KYbBr3 in #221, (111) plane strained biaxially by -0.75% by MACE-MPA-0 (machine-learned potential) → energy difference ΔE with respect to the unstrained lattice 0.433 meV atom⁻¹, average in-plane stress (σ_xx + σ_yy)/2 (tensile > 0) -0.250 GPa
WHf3S4Se4 in #9 by EV93 → D(E) averaged from about 0.4 eV below to about 0.4 eV above E_F 0.446 states/eV per atom
VSe2 in #186 by vdW-DF2 → average volume per atom 23.2 Å3/atom
theta-Al2Cu in I4/mcm, +2.4% biaxial strain in the (100) plane by HSE06 → calculated energy band gap 0.00 eV; vs lab value: unstrained Al2Cu (Al2Cu type, I4/mcm): band gap = 0 eV (a metal, no gap)
C52H46O4 in #2 by rVV10 (remark: doubtful: the cell isn't fully relaxed) → direction-averaged hole mass m_h (harmonic mean) 2.377 m_0
Mn5CoPd3Pt in #99 by MACE-MPA-0 (machine-learned potential) (remark: without LO-TO splitting) → maximum zone-center phonon frequency (no LO-TO splitting) 253 cm^-1
La3TiAl2O9 in #164, (11-20) plane strained biaxially by -3% by r2SCAN → strain component in the direction normal to (11-20) 2.562 %
CdSn2Se2Te in I4/mmm by OFR2 → calculated energy band gap 0.00 eV
Ca2Co2CuO5 in #38, (001) plane strained biaxially by -1% by PBEsol (remark: doubtful) → D(E) averaged from about 0.2 eV below to about 0.2 eV above E_F 0.694 states/eV per atom, electron spin polarization in an energy window around E_F -56.82 %, energy difference ΔE with respect to the unstrained lattice 1.311 meV atom⁻¹, average in-plane stress (σ_xx + σ_yy)/2 (tensile > 0) -1.952 GPa
IrNi7Ge4 in #164 by SevenNet-0 (machine-learned potential) → C11 222.3 GPa, C12 232.0 GPa, C13 121.8 GPa, C33 233.3 GPa, C44 14.77 GPa
IrCu5 in #123 by PET-OMAD-S (machine-learned potential) → formation enthalpy 0.08 eV/atom
ScNbF8 in #38 by PBEsol → a 6.950 Å, unit cell dimension b 6.209 Å, cell length c 5.525 Å, D_calc 4.038 g cm⁻³, average nearest-neighbor distance ⟨d_NN⟩ 1.948 Å
Al2Ti2O7 in #15 by PBEsol → average volume per atom 11.8 Å3/atom
Pd7Cu in #69 by PBEsol (remark: without LO-TO splitting) → maximum zone-center phonon frequency (no LO-TO splitting) 234 cm^-1
MnPt6Ni in #123 by PBEsol → bulk modulus B_0 257 GPa
TiNb3Se8 in #164 by r2SCAN+rVV10 → D(E) averaged from about 0.4 eV below to about 0.4 eV above E_F 0.528 states/eV per atom
Ni2MnSb in #221, (001) plane strained biaxially by -3.6% by PBEsol → average volume per atom 13.6 Å3/atom; vs lab value: unstrained Ni2MnSb (Fm-3m): volume = 13.50 Å³/atom (diffraction)
Ba2AlSnAs in #11 by PBEsol → average volume per atom 34.8 Å3/atom
NaCaLaBr6 in #143 by vdW-DF2 (remark: doubtful: it includes the strain energy of another functional's geometry) → formation enthalpy -2.22 eV/atom
Cs2InH5 in P4/mmm, +2% uniaxial strain along [110], other dimensions held by HSE06 → average electron effective mass 0.42 m_0
Zr3Pt2NiSi3 in Imm2 by PBEsol → direction-averaged hole mass m_h (harmonic mean) 1.151 m_0
CsMnCl3 in #221 by PBEsol → maximum local spin moment 4.310 μ_B, E_MAE (easy axis > 0) 0.000 meV atom⁻¹, MAE density (easy axis if positive) 0.000 MJ/m³, orbital part of the moment on the most strongly magnetic element 0.005 μ_B
LiMgPdSn-type MnFeCoGa by WC → calculated energy band gap 0.00 eV
Ca5B3O9F in #8, +4.5% shear deformation between [100] and [010] by vdW-DF → average electron effective mass 0.61 m_0
C13H10N4O5 in #5, (010)-plane biaxial strain: +3%, cell clamped out of plane by r2SCAN+D3(BJ) → energy difference ΔE with respect to the unstrained lattice 1.814 meV atom⁻¹, average in-plane stress (σ_xx + σ_yy)/2 (tensile > 0) 0.877 GPa
TiWRu3Al3 in #25 by r2SCAN → average volume per atom 14.5 Å3/atom
NbMn2Ga in #225, same cell size and shape as MoMn2Ga by BEEF-vdW → magnetization M 0.50 μ_B/atom
Sr9Cd4Bi9 in #55, (010) plane strained biaxially by +1% by optB88-vdW → calculated energy band gap 0.00 eV
Cu6SiGe in Pmm2, -2% uniaxial strain along [100] by r2SCAN → average volume per atom 12.0 Å3/atom
BaNiCu2 in #160 by PBEsol → average volume per atom 19.9 Å3/atom
ordered Pt2Si0.5Ge0.5 in #31 by PET-OMat-S (machine-learned potential) → formation enthalpy -0.49 eV/atom
PbZn4S5 in I4/mmm by N12 → D(E) averaged from about 0.2 eV below to about 0.2 eV above E_F 0.095 states/eV per atom